Simulation summary

## ordered W0.5Mo0.5Se2 (Pmmn)
MACE-MPA-0+D3(BJ) (machine-learned potential) results
volume per atom: 21 Å³ per atom

## L10 CuPd (P4/mmm)
r²SCAN results
volume per atom: 13 Å³ per atom
expt.: CuPd (Pm-3m): volume = 13.34 Å³/atom (diffraction)

## ordered Hf0.2Zr0.2Ti0.6N (Imm2)
GGA-PBEsol results
volume per atom: 10 Å³ per atom

## CdSnS2 (R3m)
PET-OMat-S+D3(BJ) (machine-learned potential) results
volume per atom: 27 Å³ per atom

## rock-salt ZrC (Fm-3m)
GGA-PBEsol results
volume per atom: 13 Å³ per atom
expt.: volume = 12.98 Å³/atom (298 K, diffraction)

## Ni2AlAs (Pmn21)
GGA-PBE results
volume per atom: 14 Å³ per atom

## ordered Si2.25Ge0.75N4 (P1)
PET-OMat-S (machine-learned potential) results
volume per atom: 11 Å³ per atom

## Hf2TiNb2C2N3 (Imm2)
GGA-PBEsol results
volume per atom: 11 Å³ per atom

## HfNbN2 (P4/mmm)
RPBE results
volume per atom: 12 Å³ per atom

## ordered Si0.5Sn0.5 (Pmma)
GGA-PBE results
volume per atom: 28 Å³ per atom

## monoclinic ZrO2 (P21/c)
PET-OMat-S (machine-learned potential) results
volume per atom: 12 Å³ per atom
expt.: volume = 11.70 Å³/atom (diffraction)

## sodium hydrogen sulfide (P21/m)
PET-OMAD-S+D3(BJ) (machine-learned potential) results
volume per atom: 15 Å³ per atom